Simulation summary

compound, space group, case, theory, remark, result, measured
orthorhombic Cs4GaVAs4, I222, "-3.6% biaxial strain in the (010) plane, other dimensions held", DFT (PBEsol), -, nearest-neighbor distance averaged over all atoms 2.766 Å; shortest As–neighbor distance in the first coordination shell 2.360 Å; distance from As to its farthest first-shell neighbor 2.465 Å, -
rhombohedral ordered Ge0.75Si0.25, R3m, +2.4% biaxial strain in the (11-20) plane, SevenNet-0 (machine-learned potential), -, softest optical mode frequency at q = 0 (negative if unstable) 72.63 cm⁻¹, -
antiperovskite Ti3InN, -, -, DFT (PBEsol), -, volume 14 Å^3/atom, -
tetragonal Al2Cu, P4/mmm, at 9 GPa, EAM (force field), -, enthalpy relative to the I4/mmm phase 319.2 meV atom⁻¹, -
HfZr2Se6, Immm, -, DFT (PBE), doubtful, D(E) averaged from about 0.2 eV below to about 0.2 eV above E_F 0.355 states/eV per atom, -
orthorhombic AlSb, Pmmn, -0.8% biaxial strain in the (100) plane, SevenNet-0 (machine-learned potential), -, strain energy 0.956 meV atom⁻¹; mean biaxial stress (tension positive) -0.638 GPa, -
orthorhombic LaF3, Pnma, -0.5% uniaxial strain along [100], DFT (PBE), -, a-axis length 6.963 Å; b lattice parameter 7.380 Å; lattice parameter c 4.577 Å; theoretical density 5.533 g/cm^3; nearest-neighbor distance averaged over all atoms 2.467 Å; shortest La–neighbor distance in the first coordination shell 2.466 Å, unstrained LaF3 (P-3c1): density 5.94 g/cm³ (given as specific gravity)
hexagonal B3V3N8, P-6, -3% uniaxial strain along [1-100], r2SCAN meta-GGA, -, volume 10 Å^3/atom, -
trigonal ScGe2SbS5, P3m1, -, rev-vdW-DF2, doubtful, electron effective mass m* 0.77 m_e, -
WReS2Se2, Pm, "+4.5% biaxial strain in the (001) plane, other dimensions held", PBE+D3(BJ), -, calculated E_g 0.0 eV, -
cubic ZnTiO3, Pm-3m, at 8 GPa, DFT (PBEsol), -, volume 11 Å^3/atom, -
hexagonal TiMoN2, P-6m2, -, DFT (PBEsol), doubtful: it includes the strain energy of another functional's geometry, ΔE relative to the P63/mmc configuration -5.446 meV atom⁻¹, -
orthorhombic PtAgCuAl, Pmmm, +3.6% uniaxial strain along [001], PET-OMat-S (machine-learned potential), -, volume 15 Å^3/atom, -
Ti5C2N3, R-3m, on the lattice of Zr5C2N3, DFT (PBEsol), -, D(E) averaged from about 0.2 eV below to about 0.2 eV above E_F 0.446 states/eV per atom, -
rhombohedral SrSnHfZrO6, R3m, -, DFT (PBE), -, a-axis length 5.896 Å; lattice parameter c 14.67 Å; theoretical density 6.452 g/cm^3; nearest-neighbor distance averaged over all atoms 2.130 Å, -
TaTe2, -, 2D sheet, PW91, -, calculated E_g 0.0 eV, -
monoclinic HfPtS4, P2/m, +1.5% biaxial strain in the (100) plane, PET-MAD-S 1.6+D3(BJ) (machine-learned potential), -, volume 21 Å^3/atom, -
monoclinic Ta3VN4O4, Cm, -1.5% uniaxial strain along [010], SevenNet-l3i5+D3(BJ) (machine-learned potential), -, volume 13 Å^3/atom, -
orthorhombic GeSi2O6, C222, +1.6% uniaxial strain along [100], DFT (PBE), -, calculated E_g 4.4 eV, -
GdRu2Ge2, I4/mmm, -, DFT (PBEsol), -, volume 17 Å^3/atom, -
monoclinic SnSi5, P2_1/m, "+2% biaxial strain in the (001) plane, other dimensions held", DFT (PBEsol), -, strain energy 10.53 meV atom⁻¹; mean biaxial stress (tension positive) 3.698 GPa, -
trigonal ordered Mg0.5Zn0.5O, P3m1, -, r2SCAN meta-GGA, doubtful: it includes the strain energy of another functional's geometry, energy relative to the Pc phase 1.29 meV atom⁻¹, -
WO3, Pm-3m, -1% biaxial strain in the (001) plane, DFT (PBE), -, theoretical density 6.959 g/cm^3; nearest-neighbor distance averaged over all atoms 1.903 Å; shortest W–neighbor distance in the first coordination shell 1.898 Å; distance from W to its farthest first-shell neighbor 1.920 Å; strain perpendicular to the (001) plane 0.142 %, unstrained WO3 (P21/c): density 7.16 g/cm³ (specific gravity)
Ir, -, -, DFT (PBE), -, bulk modulus B 353 GPa, "bulk modulus 383 GPa (fcc, powder, 300 K, diamond-anvil cell x-ray diffraction)"
GaBNP, P-6m2, +2.4% uniaxial strain along [11-20], PBEsol+D3, -, volume 15 Å^3/atom, -
TiSnS3Se, P3m1, -, r2SCAN+D3(BJ), -, formation energy from the elements -1.0 eV/atom, -
trigonal In3GaN3As, P3m1, +4.5% shear strain between [0001] and [11-20], PET-OMAD-S (machine-learned potential), -, softest optical mode frequency at q = 0 (negative if unstable) 40.53 cm⁻¹, -
rhombohedral CdMnS2, R3m, -, DFT (PBE), not the ground state, formation energy from the elements -0.6 eV/atom, -
VSe2, -, "2D sheet, -1% biaxial strain in its plane", HSE06 hybrid DFT, -, calculated E_g 1.1 eV, -
monoclinic Na3Bi2, C2/c, -, DFT (PBEsol), -, D(E) averaged from about 0.2 eV below to about 0.2 eV above E_F 0.293 states/eV per atom, -
tetragonal ThOs2Ge2, I4/mmm, -, r2SCAN meta-GGA, -, a-axis length 4.305 Å; lattice parameter c 9.924 Å; theoretical density 13.69 g/cm^3; nearest-neighbor distance averaged over all atoms 2.624 Å, -
T′-Nd2CuO4, -, +5.4% shear strain between [100] and [001], DFT (PBE), -, D(E) averaged from about 0.2 eV below to about 0.2 eV above E_F 1.394 states/eV per atom; spin polarization near E_F 94.12 %; largest single-site spin moment (m_max) 2.737 μB; strain energy 3.710 meV atom⁻¹; shearing stress (τ) 1.716 GPa, "unstrained Nd2CuO4 (I4/mmm): ordered moment 1.3 μB (for Nd, 0.4 K, neutron diffraction)"